Compound, Space group, Functional, Bulk modulus [GPa], experiment
rhombohedral GaInSe₂, "R3m, no. 160", r²SCAN+rVV10, 29, -
tetragonal VTi₄C₅, "I4/m, no. 87", DFT (r2SCAN), 275, -
orthorhombic Be₄Ge₃O₁₀, "Pmn2₁, no. 31", DFT (r2SCAN), 227, -
orthorhombic Re₃Mo₄W₅C₁₂, "Amm2, no. 38", DFT (r2SCAN), 401, -
tetragonal RbB₂PO₆, "I4̄2d, no. 122", DFT (r2SCAN), 83, -
hexagonal MoNaO₂, "P6₃/mmc, no. 194", r²SCAN+U, 105, -
Cs2MgHgBr6, Fm-3m, r²SCAN+rVV10, 31, -
B3 MgTe, -, r²SCAN+rVV10, 39, -
monoclinic V₄Sr₄O₁₁, "Pm, no. 6", r²SCAN+U, 143, -
tetragonal NbCrMnO₆, "P4₂nm, no. 102", DFT (r2SCAN), 235, -
HfBiSb, P4/nmm, r²SCAN+rVV10, 90, -
Cs3YBi2, Ibam, DFT (r2SCAN), 11, -
SnGeSi4, P2/m, DFT (r2SCAN), 78, -
hexagonal AlTb₂, "P6₃/mmc, no. 194", DFT (PBEsol), 58, -
monoclinic VCoO₄, "Cc, no. 9", r²SCAN+U, 190, -
hexagonal Ta₃MgB₈, "P6/mmm, no. 191", DFT (r2SCAN), 277, -
tetragonal Re₃Ti₄, "I4/mmm, no. 139", DFT (PBEsol), 198, -
tetragonal MgLi₅N₄, "P4/m, no. 83", DFT (r2SCAN), 80, -
Mg3Sb2, P-3m1, r²SCAN+rVV10, 47, "bulk modulus = 38 GPa (trigonal CaAl2Si2-type, 300 K, equation of state fit to powder XRD)"
triclinic Sn₃Ca₉Si₄O₁₆I₈, "P1, no. 1", r²SCAN+rVV10, 37, -
triclinic TiCr₃O₆, "P1, no. 1", r²SCAN+U, 223, -
HfTi3Ir4GeSb3, P-42m, DFT (r2SCAN), 171, -
monoclinic Ti₂ZnN₃, "C2/m, no. 12", DFT (r2SCAN), 257, -
As2O2Se, P1, r²SCAN+rVV10, 18, -